Compound & Space group & Case & experiment & Theory & Remark & Result \\
\hline
monoclinic PtZr₂HfSe₈ & No. 10 & tellurium-for-selenium substitution (Te(Se)) (next to 2 Pt and 1 Zr), 1 of 16 replaced & - & B3PW91 & - & computed max. energy gap near EF 1.469 eV; computed energy separation between the highest filled and lowest empty states 1.469 eV \\
(1 0 0) melilite-type CuBa₂Ge₂O₇ surface & - & 12.7 Å thick film & - & r2SCAN+rVV10 & - & magnetization M 0.08 μB/atom \\
Cu3AuIn8 & P422 & - & - & DFT-PBEsol & - & formation energy from the elements -0.07 eV/atom \\
chalcopyrite AlCuS₂ & - & - & band gap 3.5 eV (optical absorption and thermoreflectance) & DFT-HSE06 & - & computed max. energy gap near EF 3.145 eV; computed energy separation between the highest filled and lowest empty states 3.145 eV \\
hexagonal CuNiSr₂ & No. 194 & - & - & PET-OMat-S (machine-learned potential) & - & lowest optical phonon frequency at Γ (imaginary shown as negative) 27.78 1/cm \\
rhombohedral Al₃CuCo & No. 160 & neutral cobalt monovacancy (V(Co)), 35-atom supercell, elemental reference states & - & DFT-r2SCAN & doubtful & ΔEf 1.15 eV \\
monoclinic Al₂Ga₆N₅P₃ & No. 6 & neutral gallium monovacancy (V(Ga)) (site 6 of 6), 32-atom supercell, elemental reference states & - & MS1 & doubtful: it includes the strain energy of another functional's geometry & ΔEf 2.97 eV \\
monoclinic VHfSi₂O₇ & No. 5 & neutral interstitial helium (Heᵢ), 33 atoms per supercell & - & PBEsol+U & - & net spin magnetic moment per cell 9.001 μB; largest on-site spin moment 2.707 μB \\
Nb8Co12GaSiGe2 & P3m1 & - & - & DFT-PBEsol & - & mean density of states in a window of roughly ±0.4 eV centred on EF 1.173 states/eV per atom; energy of mixing ΔE_mix (reference states: Nb₄Co₆SiGe and Nb₄Co₆GaGe, both in space group P-6m2) -0.367 meV/atom \\
orthorhombic GaInSr₂O₅ & No. 46 & - & - & PBEsol+D3(BJ) & doubtful: it includes the strain energy of another functional's geometry & formation energy from the elements -2.45 eV/atom \\
tetragonal SnAu₂BaSb & No. 119 & neutral antimony monovacancy (V(Sb)), 25 atoms per supercell & - & DFT-HSE06 & - & mean density of states in a window of roughly ±0.4 eV centred on EF 0.403 states/eV per atom \\
orthorhombic SnFe & No. 65 & - & - & DFT-r2SCAN & - & magnetization M 1.13 μB/atom \\
stannite CdCu₂GeSe₄ & No. 121 & - & - & HSEsol & - & strong optical absorption onset E_onset at 10 μm⁻¹ 1.797 eV; reflectivity at 589 nm 33.51 %; optical constant n at 589 nm 3.374; imaginary part of the refractive index at 589 nm 1.080; optical constant n at 193 nm 2.147; imaginary part of the refractive index at 193 nm 1.629 \\
orthorhombic GeS₂ & No. 43 & - & volume 24.82 Å³/atom (diffraction) & DFT-PBEsol & - & V/N 27.5 A^3/atom \\
monoclinic AlGaS₂Se & No. 8 & neutral aluminum monovacancy (V(Al)), 30 atoms per supercell & - & PBE0 & doubtful & net spin magnetic moment per cell 0.500 μB; largest on-site spin moment 0.139 μB \\
trigonal CoCs₂SeSF & No. 156 & - & - & DFT-PBEsol & - & energy of mixing ΔE_mix (reference states: Cs₂CoS₂F and Cs₂CoSe₂F, both in space group P-3m1) 2.718 meV/atom \\
orthorhombic Zn₃MgSe₂Te₂ & No. 25 & - & - & SevenNet-l3i5 (machine-learned potential) & - & V/N 27.5 A^3/atom \\
VMo & Fd-3m & (110) surface, 17.2 Å film & - & DFT-HSE06 & - & computed bandgap 0.00 eV \\
hexagonal InTi₃N₂ & No. 194 & neutral titanium monovacancy (V(Ti)) (3-fold site), 48-atom supercell, elemental reference states & - & PET-MAD-S 1.6 (machine-learned potential) & - & ΔEf 2.55 eV \\
Ti2NbC & - & (100) film, about 10 Å thick (on the ordered crystal's own axes), with Al for the outermost Ti & - & DFT-HSE06 & - & mean density of states in a window of roughly ±0.2 eV centred on EF 0.500 states/eV per atom \\
V3PtN & C2/m & - & - & DFT-PBEsol & - & elastic-constant Debye temperature TD 494.5 K \\
(1 1 0) tetragonal ZnAgY₄ surface & No. 123 & 7.5 Å thick film & - & HLE17 & - & mean density of states in a window of roughly ±0.2 eV centred on EF 1.196 states/eV per atom \\
trigonal BiSnCuCo & No. 156 & - & - & DFT-r2SCAN & - & computed bandgap 0.00 eV \\
(11-20) hexagonal CoRu₂Mo surface & No. 187 & 8.1 Å thick film & - & WC & - & work function φ 3.97 eV \\
tetragonal GaSr₂BaO₄F & No. 140 & lead-for-gallium substitution (Pb(Ga)), 1 of 4 replaced & - & LAK & - & net spin magnetic moment per cell 1 μB; largest on-site spin moment 0.178 μB \\
tetragonal VZr₄N₄ & No. 87 & - & - & DFT-r2SCAN & - & computed bandgap 0.00 eV \\
trigonal Al₅GaAs₄Sb₂ & No. 156 & neutral arsenic monovacancy (V(As)) (site 3 of 4), 48 atoms per supercell & - & HISS & doubtful & net spin magnetic moment per cell 0.500 μB; largest on-site spin moment 0.060 μB \\
hexagonal Cu₂Pd₆Ge & No. 189 & neutral interstitial oxygen (Oᵢ), 27 atoms per supercell & - & DFT-r2SCAN & - & max. displacement of host atoms 0.361 Å \\
cubic LuRbFr₂F₆ & No. 225 & chlorine-for-fluorine substitution (Cl(F)), 1 of 18 replaced & - & DFT-HSE06 & - & computed max. energy gap near EF 6.738 eV; computed energy separation between the highest filled and lowest empty states 6.738 eV \\
orthorhombic SnAg₂SiTe₄ & No. 42 & gold-for-tin substitution (Au(Sn)), 1 of 4 replaced & - & MACE-MPA-0 (machine-learned potential) & - & ΔE_sub 0.11 eV \\
LuCr4Al8 & I4/mmm & neutral Cr-on-Al antisite (14-fold site), 26-atom cell & - & mBEEF & doubtful & mean density of states in a window of roughly ±0.4 eV centred on EF 0.603 states/eV per atom; largest on-site spin moment 2.956 μB \\
rhombohedral Sb₂S₂Se & No. 160 & - & Sb2S2Se (alloy, Pnma): band gap 1.42 eV (film, optical transmission) & r2SCANh & - & computed max. energy gap near EF 0.779 eV; computed energy separation between the highest filled and lowest empty states 0.779 eV \\